With rVV10, we obtain for B2Br2O3Sn (space group P31m, trigonal) a lowest optical phonon at the zone centre (negative if imaginary) of -113.5 cm⁻¹.
With DFT (LDA), we obtain for K3InBr4 (space group I4/mmm) a lowest optical phonon at the zone centre (negative if imaginary) of 18.09 cm⁻¹.
Calculations on B4Ga3P7 (space group R3m, rhombohedral) with DFT-PBEsol yield a lowest optical phonon at the zone centre (negative if imaginary) of 58.27 cm⁻¹.
With sX-LDA, we obtain for H (space group P63/mmc, hexagonal) (pressurized to 1 GPa) a lowest optical phonon at the zone centre (negative if imaginary) of -240.9 cm⁻¹.
With MACE-MPA-0 (machine-learned potential), we obtain for AsCuIn2Se2 (space group I-4m2, tetragonal) (biaxially strained by +1.5% in the (001) plane) a lowest optical phonon at the zone centre (negative if imaginary) of 48.85 cm⁻¹.
With DFT-PBEsol, we obtain for SrCa2TeO6 (space group R-3) a lowest optical phonon at the zone centre (negative if imaginary) of 141.6 cm⁻¹, a mean electronic relative permittivity of 3.620, a long-wavelength refractive index (mean over directions) of 1.903 and a birefringence (extraordinary less ordinary index) of 0.004.
Calculations on ordered Na0.5Cs0.5LaTe2 (space group P2/m, monoclinic) with B3LYP yield a lowest optical phonon at the zone centre (negative if imaginary) of -48.00 cm⁻¹.
Calculations on Cs2NbOF5 (space group I4mm) with MACE-MPA-0 (machine-learned potential) yield a lowest optical phonon at the zone centre (negative if imaginary) of 16.34 cm⁻¹.
With DFT (r2SCAN), we obtain for CsAlS2 (cesium aluminum sulfide) (space group C2/c, monoclinic) (uniaxial ε_[010] = +2.4%, ε⊥ = 0) a lowest optical phonon at the zone centre (negative if imaginary) of 36.72 cm⁻¹, a mean electronic relative permittivity of 3.196 and a long-wavelength refractive index (mean over directions) of 1.788.
Calculations on AsNY2 (space group P4/mmm, tetragonal) (pressurized to 10 GPa) with WC yield a lowest optical phonon at the zone centre (negative if imaginary) of -136.5 cm⁻¹.
Calculations on antifluorite Li2O (uniaxial ε_[001] = +4.5%, ε⊥ = 0) with r2SCAN+D4 yield a lowest optical phonon at the zone centre (negative if imaginary) of 426.7 cm⁻¹, a mean electronic relative permittivity of 2.745, a long-wavelength refractive index (mean over directions) of 1.657 and a birefringence (extraordinary less ordinary index) of -0.002. In the lab, unstrained Li2O (Fm-3m) shows an electronic permittivity of 2.68 (infrared reflectivity) and a refractive index of 1.64 (at 590 nm).
Calculations on Cu2CdHfS2Se2 (space group Fmm2) with DFT-PBEsol yield a lowest optical phonon at the zone centre (negative if imaginary) of 44.52 cm⁻¹.
With MACE-MPA-0 (machine-learned potential), we obtain for ordered Pd5Zn0.5Hg0.5 (space group C2/m, monoclinic) a lowest optical phonon at the zone centre (negative if imaginary) of 74.12 cm⁻¹.
With hybrid DFT (HSE06), we obtain for intermetallic Ru2Cu3 (space group I4/mmm, tetragonal) a lowest optical phonon at the zone centre (negative if imaginary) of 84.71 cm⁻¹.
With r2SCAN+D3(BJ), we obtain for ordered K0.5Rb0.5TlO (space group Cm, monoclinic) (-2.4% biaxial (010) strain at constant perpendicular cell length) a lowest optical phonon at the zone centre (negative if imaginary) of 55.36 cm⁻¹, a mean electronic relative permittivity of 4.736 and a long-wavelength refractive index (mean over directions) of 2.176.
With PET-OMAD-S (machine-learned potential), we obtain for ordered CdS0.4Se0.6 (space group R-3m, rhombohedral) a lowest optical phonon at the zone centre (negative if imaginary) of 42.80 cm⁻¹.
Calculations on Sr2Ru4Ge2AsP (space group Amm2) (+2% biaxial strain in the (100) plane, other dimensions held) with DFT-PBEsol yield a lowest optical phonon at the zone centre (negative if imaginary) of 103.0 cm⁻¹.
With hybrid DFT (HSE06), we obtain for ZrP2 (zirconium phosphide) (space group P6/mmm, hexagonal) a lowest optical phonon at the zone centre (negative if imaginary) of 100.8 cm⁻¹.
Calculations on MgPd5Te (space group P4/mmm) with PET-OMat-S (machine-learned potential) yield a lowest optical phonon at the zone centre (negative if imaginary) of 86.68 cm⁻¹.
With MACE-MPA-0 (machine-learned potential), we obtain for CaIrRhO6 (space group P312) a lowest optical phonon at the zone centre (negative if imaginary) of 140.9 cm⁻¹.
Calculations on TiNiCuAl (space group F-43m) (+1% biaxial strain in the (001) plane) with DFT-PBEsol yield a lowest optical phonon at the zone centre (negative if imaginary) of 128.9 cm⁻¹.
With DFT (r2SCAN), we obtain for AgAsIn2S2 (space group I-4m2, tetragonal) a lowest optical phonon at the zone centre (negative if imaginary) of 36.03 cm⁻¹.
With DFT (r2SCAN), we obtain for Ag2I4Te (space group I4/m, tetragonal) (+1.6% biaxial (100) strain at constant perpendicular cell length) a lowest optical phonon at the zone centre (negative if imaginary) of 31.39 cm⁻¹.
Calculations on Ir5Al4Ge (space group P4/mmm) (+2% uniaxial strain along [110]) with DFT-PBEsol yield a lowest optical phonon at the zone centre (negative if imaginary) of 28.82 cm⁻¹.